- C20H20AsF6O4S12 in P-1: rVV10 lattice parameter a 5.542 Å, lattice parameter b 9.398 Å, unit-cell edge length c 15.69 Å, ρ_calc 2.000 g/cm^3, mean NN distance 1.353 Å, shortest H–neighbor distance in the first coordination shell 1.093 Å; vs measured: a = 5.752, b = 9.428, c = 15.874 Å (single crystal, 293 K, single-crystal X-ray diffraction, on the paper's own axes)
- MgCdRh8Zn4Sn2 in No. 139: optPBE-vdW formation energy per atom -0.42 eV atom⁻¹